DFT results

WMoO6 (P4cc) by PBEsol -> V/N 13.5 A^3/atom
ScGaAl2N4 (P3m1, No. 156) by PET-OMAD-S (machine-learned potential) -> elastic stiffness coefficient c44 60.41 GPa, Poisson's ratio (Voigt–Reuss–Hill average) 0.310, longitudinal sound velocity v_l (polycrystalline) 8.294 km s⁻¹, v_t (polycrystal) 4.351 km s⁻¹, Debye temperature from elastic constants 640.1 K
InAl2PAs2 (Imm2, No. 44) by PBE+D4 -> direction-averaged hole mass m_h (harmonic mean) 0.193 m₀
H4MnO2BrCl (Cm, No. 8) by r2SCAN -> largest local spin magnetic moment μ_spin 4.561 μ_B
Ta2Ru3Al3 (Pmmm, No. 47) by PBE+rVV10L -> formation energy per atom -0.42 eV atom⁻¹
face-centered tetragonal indium metal by PBE -> V/N 27.5 A^3/atom; vs lab value: volume 26.14 Å³/atom (diffraction)
Ge2NCl, sheet, in-plane ε_xx = ε_yy = +1% by HSE06@PBE -> EA 3.76 eV
Ti12In2TlSn (P-6m2, No. 187), uniaxial strain ∥ [0001]: +1.5% by PBEsol -> calculated E_g 0.00 eV
Mo3InSe3 (P63/m), on the lattice of Mo3InTe3 by LDA (remark: without LO-TO splitting) -> top zone-centre optical mode 300 cm^-1
Hg4SSe2Te (P3m1, No. 156) by PBEsol -> Voigt–Reuss–Hill shear modulus 13.39 GPa, Hill Young's modulus E_H 36.84 GPa, elastic stiffness coefficient c11 67.53 GPa, elastic stiffness coefficient c12 43.34 GPa, elastic stiffness coefficient c13 35.14 GPa, elastic stiffness coefficient c33 81.66 GPa
EuGe2 (europium digermanide) (P6/mmm, No. 191) by r2SCAN -> mean Fermi velocity ⟨v_F⟩ 3.637 10⁵ m/s, largest local spin magnetic moment μ_spin 6.456 μ_B
Ag3Cu3Sn2 (Pm, No. 6), uniaxial strain ∥ [001]: -1% by PBE -> density of states within about 0.2 eV of the Fermi energy 0.259 states/eV per atom, total energy per atom referenced to zero strain 0.175 meV/atom, applied uniaxial stress (σ > 0 for tension) -0.277 GPa